DFT results

[DFT (r2SCAN)] Ge3Rh3Ta in No. 194: total magnetic moment per atom = 0.00 Bohr magnetons per atom
[r2SCAN+rVV10] Cu2IrO4 in No. 10: highest magnetic moment on any atom = 0.57 μ_B, net magnetization = 0.00 T, magnitude of the spin polarisation P at the Fermi energy = 0.00 %, FM stabilisation energy against the most favourable competing order = -54 meV per magnetic atom
[DFT (r2SCAN)] NaBaTaReO6 in P42/mmc, (001) surface: γ_surf = 1.36 J m⁻²
[DFT (r2SCAN)] Al3C2 in No. 156, spin-paired calculation: density = 2.90 g/cc, cohesive energy Ec = 5.38 eV atom⁻¹, DOS(EF) = 0.031 per eV per atom
[HSE06+D3] ordered Ag2Se0.5S0.5 in No. 4: theoretical energy band gap = 0.20 eV
[DFT (r2SCAN)] Ba2S5Y2 in No. 63: total magnetic moment per atom = 0.00 Bohr magnetons per atom
[DFT (r2SCAN)] Cu3O6V in No. 2: density = 5.04 g/cc, energy above the convex hull of competing phases = 26 meV/atom, cohesive energy Ec = 4.66 eV atom⁻¹
[r2SCAN+U] Al3Mo4O12Sc in No. 148: total magnetic moment per atom = 0.00 Bohr magnetons per atom
[r2SCAN+U] Na9Fe4VMo5O28 in R3m: G-modulus = 33 GPa, E = 85 GPa
[r2SCAN+U fit to orders, Monte Carlo] O2V in No. 29, transition: Curie: TC (energy-mapping method) = 248 K
[DFT (r2SCAN)] Nb2PdSc in No. 51: formation energy per atom = -0.43 eV atom⁻¹
[DFT (r2SCAN)] Ga2O3 in C2/m: density = 4.78 g/cc, energy above the convex hull of competing phases = 205 meV/atom, cohesive energy Ec = 4.72 eV atom⁻¹ [lab value: Ga2O3 (hexagonal): density = 6440 kg/m³; Ga2O3 (β, monoclinic, C2/m): cohesive energy = 4.9031 eV per atom (0 K)]
[DFT (r2SCAN)] NiSi9 in No. 166: total magnetic moment per atom = 0.00 Bohr magnetons per atom
[G0W0 with the Bethe-Salpeter equation (from r2SCAN)] GeH4K4N2O3 in No. 14: theoretical G0W0+BSE optical gap = 4.26 eV, lowest direct excitonic transition energy from G₀W₀ and the Bethe–Salpeter equation = 4.27 eV, theoretical Eb of the optical-gap exciton = 1.15 eV
[PBE0] FeNbNi2O6 in No. 146: highest magnetic moment on any atom = 4.00 μ_B, net magnetization = 0.56 T, FM stabilisation energy against the most favourable competing order = -34 meV per magnetic atom
[r2SCAN+rVV10] BrCr2ISe2 in No. 156: density = 5.31 g/cc, energy above the convex hull of competing phases = 36 meV/atom, cohesive energy Ec = 3.45 eV atom⁻¹
[r2SCAN+rVV10] LaNi2Te5Y in No. 1: formation energy per atom = -0.98 eV atom⁻¹
[r2SCAN+rVV10] CuNi4Se5 in C2/c: total magnetic moment per atom = 0.00 Bohr magnetons per atom
[r2SCAN+U] Mg2NiO3 in P-3m1: theoretical energy band gap = 3.87 eV
[hybrid DFT (HSE06)] SiTe2 in No. 72: theoretical Eg^dir = 0.66 eV, theoretical band-gap energy (incl. SOC) = 0.24 eV
[r2SCAN+rVV10] In2PdSe6Si in No. 2: theoretical energy band gap = 0.57 eV
[DFT (r2SCAN)] LiSbSe2 in No. 8: theoretical energy band gap = 0.33 eV
[DFT (r2SCAN)] YAsO4 in Cmcm: B0 = 62 GPa [lab value: YAsO4 (zircon, I41/amd): bulk modulus = 142 GPa (powder, 300 K, high-pressure XRD)]
[r2SCAN+U+rVV10] FeO6Se2Sn in No. 2: formation energy per atom = -1.28 eV atom⁻¹